Calculated properties

the gallium aluminum phosphide Ga3AlP4 (Amm2, #38) was studied in hybrid DFT (HSE06), where its computed min. direct gap equals 2.298 eV. Within TM, intermetallic MgZrIrIn (F-43m, #216) (uniaxial strain ε = -1.5% along [110]) is found to have a computed min. direct gap of 1.351 eV. Within DFT (LDA), K2MgGeSe4 (I-42m) is found to have a computed min. direct gap of 1.810 eV. In3Al2P2Sb3 (R3m, #160) ((0001) biaxial strain, ε = +1.5%) was studied in PBEsol0, where its computed min. direct gap equals 0.984 eV, its total energy per atom referenced to zero strain equals 5.037 meV per atom and its average in-plane stress (tensile positive) equals 1.876 GPa. Within GW (G₀W₀@HSE06), h-boron nitride (P63/mmc, #194) is found to have a computed min. direct gap of 6.899 eV. Measurements on BN (hexagonal (layered), P63/mmc) find a smallest direct gap of 6.42 eV (film, 300 K, photocurrent excitation spectroscopy). the cadmium zinc selenide CdZn3Se4 (P-4m2, #115) ((110) biaxial strain, ε = +0.75%) was studied in hybrid DFT (HSE06), where its computed min. direct gap equals 1.947 eV, its total energy per atom referenced to zero strain equals 0.596 meV per atom and its average in-plane stress (tensile positive) equals 0.515 GPa. As measured, CdZn3Se4 (alloy, F-43m) has a band gap of 2.46 eV (film, 15 K, photoluminescence). Within r2SCAN0, Pb7SnSe8 (Fm-3m) (on the lattice of Pb7SnS8) is found to have a computed min. direct gap of 0.568 eV. Within B3PW91, PbSi5 (C2/m) (+1.2% biaxial strain in the (001) plane) is found to have a computed min. direct gap of 1.072 eV. the scandium indium yttrium nitride Sc2InY3N6 (P-3m1, #164) was studied in hybrid DFT (HSE06), where its computed min. direct gap equals 2.137 eV. Within r2SCAN+D3(BJ), indium orthoniobate (Pnc2, #30) is found to have a computed min. direct gap of 3.876 eV. gallium orthotantalate (F-43m, #216) was studied in DFT (PBEsol), where its computed min. direct gap equals 4.893 eV. dimagnesium silicate (I-42d, #122) was studied in hybrid DFT (HSE06), where its computed min. direct gap equals 6.365 eV. Experimentally, Mg2SiO4 (forsterite, Pnma) has a band gap of 8.7 eV (300 K, normal-incidence specular reflectance). GeGa2O4 (Ama2) (+2% biaxial strain in the (010) plane) was studied in DFT (LDA), where its computed min. direct gap equals 3.220 eV. Li3TaSe2Te2 (Cmm2) (+1.5% uniaxial strain along [010], other dimensions held) was studied in hybrid DFT (HSE06), where its computed min. direct gap equals 3.124 eV. Within GW (G₀W₀@HSE06), the mercury thallium lead chloride HgTl2PbCl4 (C2/m, #12) ((100) biaxial strain, ε = -2%) is found to have a computed min. direct gap of 3.981 eV. SrAlInSnO6 (R3, #146) ((11-20) biaxial strain, ε = +2%) was studied in DFT (r2SCAN), where its computed min. direct gap equals 3.428 eV. the zinc hafnium nitride ZnHfN2 (I-42d, #122) ((001) biaxial strain, ε = +0.8%) was studied in QSGW, where its computed min. direct gap equals 4.378 eV. Within hybrid DFT (HSE06), rhombohedral LaAlO3 (R-3c) (+2% uniaxial strain along [11-20]) is found to have a computed min. direct gap of 5.011 eV. As measured, unstrained LaAlO3 (perovskite, R-3c) has a band gap of 5.6 eV. Within DD-r2SCANH, Cs2SCl6 (Fm-3m, #225) is found to have a computed min. direct gap of 4.236 eV. Mg4ZnCdS6 (C2/m) was studied in r2SCAN+rVV10, where its computed min. direct gap equals 2.162 eV. Zn6S3SeTe2 (P3m1, #156) was studied in GW (G₀W₀@r2SCAN), where its computed min. direct gap equals 1.432 eV. barium tetrathiophosphate (R-3m, #166) was studied in hybrid DFT (HSE06), where its computed min. direct gap equals 2.759 eV. Within RS-DDH, Sr2CdBr6 (P-31m) (at 1.5 GPa) is found to have a computed min. direct gap of 5.375 eV. Within hybrid DFT (HSE06), BiSb3O8 (C2, #5) ((001) biaxial strain, ε = +3%) is found to have a computed min. direct gap of 3.567 eV. Within evGW@r2SCAN, SiGe (Pnnm, #58) is found to have a computed min. direct gap of 1.075 eV. the rubidium indium bismuth iodide Rb2InBiI6 (R-3, #148) ((11-20) biaxial strain, ε = -1.2%) was studied in HISS+SOC (remark: doubtful: the gap is so narrow that the bands may be crossed or inverted), where its computed min. direct gap equals 0.098 eV. ZnGa2SiAs4 (I-42m, #121) ((100) biaxial strain, ε = -2%) was studied in HISS, where its computed min. direct gap equals 1.986 eV, its total energy per atom referenced to zero strain equals 7.920 meV per atom and its average in-plane stress (tensile positive) equals -2.976 GPa. hafnium trisulphide (P21/m, #11) (uniaxial strain ε = +1.5% along [010]) was studied in rVV10, where its computed min. direct gap equals 1.260 eV. As measured, HfS3 (monoclinic ZrSe3-type, P21/m) has a smallest direct gap of 2.3 eV (nanostructure, UV-vis-NIR absorption). Within DFT (PBEsol), Ag2ZnSnS4 (Pc) (+0.75% biaxial strain in the (001) plane) is found to have a computed min. direct gap of 0.488 eV. Within DFT (PBEsol), MgF2 (Pa-3) (at 2 GPa) is found to have a computed min. direct gap of 6.974 eV. In the lab, MgF2 (P42/mnm) at ambient pressure shows a band gap of 12.4 eV (reflectance). Within optB88-vdW, RbIF6 (R-3m, #166) is found to have a computed min. direct gap of 3.659 eV. Sn3TeSe8 (R-3m, #166) (strained +1.5% in shear between [11-20] and [0001]) was studied in BEEF-vdW, where its computed min. direct gap equals 0.767 eV.